Computed values

DFT (LDA) run on TlGeI3 (space group R3m, #160) finished: atomic volume = 37.6 A^3/atom
DFT-r2SCAN run on TeMoO6 (space group I4/m, #87) finished: atomic volume = 13.0 A^3/atom
DFT-PBEsol run on lithium tantalum niobium oxide (Li2TaNbO6) (space group R-3, #148), +2% biaxial strain in the (0001) plane finished: atomic volume = 10.8 A^3/atom
DFT-PBE run on magnesium cobalt germanide (MgCo6Ge6) (space group P6/mmm, #191), -1% biaxial strain in the (10-10) plane finished: atomic volume = 13.0 A^3/atom; vs measured: unstrained MgCo6Ge6 (P6/mmm): volume = 13.27 Å³/atom (diffraction)
DFT-PBEsol run on Mg2GeO4 (space group Fd-3m, #227), +1% biaxial strain in the (110) plane finished: atomic volume = 10.2 A^3/atom; vs measured: unstrained Mg2GeO4 (Fd-3m): volume = 10.01 Å³/atom (diffraction)
GFN1-xTB (tight binding) run on Ga4AlP2As3 (space group R3m), -2.25% biaxial strain in the (0001) plane finished: atomic volume = 22.2 A^3/atom
DFT-r2SCAN run on hexagonal Li3Sb (space group P63/mmc, #194) finished: atomic volume = 19.7 A^3/atom; vs measured: volume = 19.88 Å³/atom (diffraction)
DFT-PBEsol run on beta-Cu2P2O7, at 3 GPa finished: atomic volume = 10.7 A^3/atom; vs measured: Cu2P2O7 (C2/m) at ambient pressure: volume = 10.91 Å³/atom (diffraction)